{"formula": "Pd6Mg2B", "sg": "Fm-3m", "xc": "r2SCAN", "atomic volume [Å3/atom]": 14.5}
{"formula": "dry ice (CO₂)", "case": "at p = 2 GPa", "xc": "LDA", "electron band mass [m_e]": 0.89}
{"formula": "Rh₃Cd₂In", "sg": "P4/mmm, No. 123", "xc": "r2SCAN", "crystal density [g cm⁻³]": 11.01, "mean nearest-neighbor separation [angstrom]": 2.749, "cell length a [angstrom]": 3.192, "lattice parameter c [angstrom]": 9.596, "mean bond length between the Cd site and its 14 nearest neighbours [angstrom]": 2.957}
{"formula": "CdAl₂Te₄", "sg": "P4̄2m, No. 111", "case": "keeping the ZnAl₂Te₄ lattice", "xc": "PET-OMAD-S (machine-learned potential)", "isotropic shear modulus μ (Hill approximation) [GPa]": 17.84, "isotropic Young's modulus in the Voigt–Reuss–Hill (VRH) scheme [GPa]": 46.93, "c11 [GPa]": 62.14, "c12 [GPa]": 42.76, "c13 [GPa]": 31.97, "c33 [GPa]": 49.99}
{"formula": "wurtz-kesterite Ag₂FeSiS₄", "case": "all spins aligned parallel", "xc": "PBEsol", "cell length a [angstrom]": 6.347, "unit-cell edge length b [angstrom]": 6.503, "lattice parameter c [angstrom]": 9.965, "crystal density [g cm⁻³]": 4.469, "mean nearest-neighbor separation [angstrom]": 2.244, "experiment": "Ag2FeSiS4 (monoclinic): density 4.242 g/cm³ (single crystal, calculated from X-ray cell)"}
{"formula": "GeTiO₃", "sg": "P4mm, No. 99", "case": "at p = 16 GPa", "xc": "AM05", "atomic volume [Å3/atom]": 10.8}
{"formula": "Ta2GaCl6", "sg": "C2/m", "case": "-1.5% biaxial strain in the (001) plane", "xc": "rev-vdW-DF2", "atomic volume [Å3/atom]": 22.6}
{"formula": "Fe₂Ni₉Si", "sg": "P4/mmm, No. 123", "xc": "HSE06", "calculated band gap [eV]": 0.00}
{"formula": "Rb₂AgCl", "sg": "Cmcm, No. 63", "xc": "PBEsol", "lowest zone-center optical phonon frequency (negative if imaginary) [cm-1]": 23.94}
{"formula": "RbYIn₂I₆", "sg": "R3, No. 146", "xc": "PBEsol", "hole effective mass (harmonic mean over directions) [m_e]": 0.658}
{"formula": "chalcopyrite AgGaS₂", "sg": "I4̄2d, No. 122", "xc": "r²SCANh", "calculated band gap [eV]": 2.19, "experiment": "band gap 2.73 eV (chalcopyrite, 300 K)"}
{"formula": "ZrMnPt₂", "sg": "Pmmm, No. 47", "case": "under biaxial strain of +0.5% in the (001) plane", "xc": "PBEsol", "remark": "not the ground state", "first-shell Zr bond distance (max.) [angstrom]": 2.820, "(001) out-of-plane strain [%]": -0.460}
{"formula": "Ti₄S₅Te₃", "sg": "Pm, No. 6", "xc": "r²SCAN+D3(BJ)", "crystal density [g cm⁻³]": 4.561, "mean nearest-neighbor separation [angstrom]": 2.494, "cell length a [angstrom]": 6.133, "unit-cell edge length b [angstrom]": 3.503, "lattice parameter c [angstrom]": 12.46, "β angle of the conventional unit cell [degrees]": 91.97}
{"formula": "Li₆AsSb", "sg": "P6̄m2, No. 187", "xc": "PBEsol", "lowest zone-center optical phonon frequency (negative if imaginary) [cm-1]": 67.86}
{"formula": "Ruddlesden–Popper Sr3Ti2O7", "sg": "I4/mmm", "case": "-1.5% biaxial strain in the (110) plane", "xc": "mBJ", "calculated band gap [eV]": 2.94, "experiment": "unstrained Sr3Ti2O7 (I4/mmm): band gap 3.44 eV (powder, 295 K, diffuse reflectance)"}
{"formula": "BiAsTe₃", "sg": "C2/m, No. 12", "xc": "PET-OMAD-S+D3(BJ) (machine-learned potential)", "atomic volume [Å3/atom]": 28.8}